Calculated properties

formula  symmetry  functional  remark  result  experiment
monoclinic NaGeBr3  Cc, No. 9  r²SCAN+rVV10  -  ΔHf -1.0 eV per atom  -
tetragonal BeOs2  I4/mmm, No. 139  r2SCAN meta-GGA  -  volume 12 A^3/atom  -
monoclinic Cu4Na3S4  P2/m, No. 10  DFT (PBEsol)  -  ρ_calc 3.93 g/cm3; density of states at the Fermi energy 0.33 per eV per atom  -
Y2SI2  R-3m  r²SCAN+rVV10  -  computed energy band gap 0.0 eV  -
hexagonal NbSeBr3  P6_3/m, No. 176  r²SCAN+D4  -  volume 38 A^3/atom  NbSeBr3 (P2/c): volume 28.31 Å³/atom (293 K, diffraction)
tetragonal BiYSe  P4/nmm, No. 129  r²SCAN+rVV10  -  ρ_calc 7.81 g/cm3; E_compound − E_competing phases 48 meV/atom; cohesive energy 4.62 eV per atom; density of states at the Fermi energy 0.09 per eV per atom  -
rhombohedral In2Tl3Cl7  R3, No. 146  the Bethe-Salpeter equation (on r²SCAN's bands)  -  lowest singlet exciton binding energy from the Bethe–Salpeter equation 0.709 eV; energy offset ΔE of the lowest optically bright exciton from the lowest singlet state 0.000 meV; total oscillator strength f_tot of the first bright exciton 1.87 per nm³; oscillator strength of the first bright exciton along its strongest polarization direction 5.6 per nm³; singlet–triplet energy gap ΔEST 620.7 meV  -
Pb2DyTaO6  Pnma  HSE06 hybrid DFT  4f levels left out  computed energy band gap 3.8 eV  -